| Compound | Symmetry | System | observed | Method | Volume [Å³/atom] |
|---|---|---|---|---|---|
| GeSiC2 | R3m | +1% biaxial strain in the (11-20) plane | - | DFT (PBEsol) | 11.3 |
| monoclinic Hg4Zn2Se3Te3 | No. 6 | +2% biaxial strain parallel to (100) | - | Stillinger-Weber (force field) | 29.4 |
| monoclinic ordered Sn0.2Si0.8 | No. 5 | - | - | GFN1-xTB (tight binding) | 23.5 |
| trigonal ZnS (zinc sulfide) | No. 156 | under uniaxial strain of +0.8% in the [1-100] direction | unstrained ZnS (8-layer polytype, P63mc): volume = 19.71 Å³/atom (diffraction) | Stillinger-Weber (force field) | 19.8 |
| chalcopyrite CdSiAs2 | I-42d | - | - | PET-OMat-S (machine-learned potential) | 24.8 |
| β-LiAg | No. 221 | - | volume = 15.90 Å³/atom (diffraction) | r²SCAN+rVV10 | 15.3 |
| orthorhombic Ba2TiSnO6 | No. 25 | +1% biaxial strain parallel to (010) | - | DFT (PBEsol) | 13.6 |
| monoclinic ordered Cs0.5Rb0.5ScSe2 | No. 12 | under uniaxial strain of -0.5% in the [001] direction | - | SevenNet-0 (machine-learned potential) | 29.2 |
| trigonal ordered Na0.75Li0.25S | No. 164 | +1.2% biaxial strain parallel to (0001) | - | DFT (PBEsol) | 20.7 |
| monoclinic Fe2CoPd2Ni3 | No. 12 | +1.6% biaxial strain parallel to (010) | - | EAM (force field) | 12.6 |
| trigonal Mo3ReS5Se3 | No. 156 | - | - | r²SCAN+D3(BJ) | 18.7 |
| tetragonal GePbCSn | No. 115 | -1.6% biaxial strain parallel to (001) | - | PET-OMAD-S (machine-learned potential) | 22.5 |
| tetragonal CuSn3O4 | No. 99 | - | - | DFT (LDA) | 15.7 |
| monoclinic La2V2O9 | No. 12 | - | - | DFT (PBE) | 13.7 |
| tetragonal V3Ag4Si6 | No. 139 | - | - | DFT (PBE) | 15.2 |
| rhombohedral HfNbO4 | No. 166 | -1% biaxial strain parallel to (0001) | - | DFT (PBEsol) | 10.3 |
| rhombohedral ordered Ta0.5Nb0.5Co2 | No. 166 | +4.5% biaxial strain parallel to (0001) | - | MACE-MPA-0 (machine-learned potential) | 13.4 |
| EuAg3Hg2 | Cmmm | - | - | SevenNet-0 (machine-learned potential) | 23.9 |
| K3VSi2O7 | Cmcm | - | - | PBE+U | 14.3 |
| B2 TiRh | Pm-3m | - | TiRh (P4/mmm): volume = 14.95 Å³/atom (diffraction) | DFT (PBE) | 15.0 |
| tetragonal HfTa3O8 | No. 123 | - | - | DFT (PBE) | 10.6 |
| orthorhombic Rb2MnTe2 | No. 72 | - | volume = 39.08 Å³/atom (diffraction) | DFT (PBEsol) | 37.6 |
| tetragonal ordered Hf0.25Zr0.75O2 | No. 111 | - | - | DFT (PBE) | 11.5 |
| rhombohedral ordered Sn0.25Ge0.75 | No. 160 | under uniaxial strain of -0.5% in the [11-20] direction | - | DFT (r2SCAN) | 25.8 |
| rhombohedral ordered Hg0.5Zn0.5S0.5Se0.5 | No. 160 | external pressure of 1 GPa | - | SevenNet-l3i5+D3(BJ) (machine-learned potential) | 23.7 |
| GeSi5 | P3m1 | - | - | PET-OMat-S (machine-learned potential) | 20.9 |
| rhombohedral CsTlPb2F6 | No. 146 | +0.5% biaxial strain parallel to (0001) | - | DFT (PBE) | 22.6 |
| rhombohedral NaNbO3 (sodium niobate) | No. 160 | -1.5% biaxial strain parallel to (0001) | unstrained NaNbO3 (Pbcm): volume = 11.88 Å³/atom (diffraction) | DFT (r2SCAN) | 12.2 |
| trigonal AgCdCoF6 | No. 163 | - | - | PBE+U | 14.2 |
| monoclinic Gd2Re3Ge2Si2 | No. 14 | - | - | PBE+U | 17.2 |
| orthorhombic Cs2ZnBr4 (cesium tetrabromozincate) | No. 62 | under uniaxial strain of +0.5% in the [010] direction | unstrained Cs2ZnBr4 (Pnma): volume = 38.24 Å³/atom (diffraction) | PET-MAD-S 1.6 (machine-learned potential) | 38.4 |
| tetragonal ScTaO4 (scandium tantalate) | No. 115 | - | - | DFT (PBEsol) | 10.4 |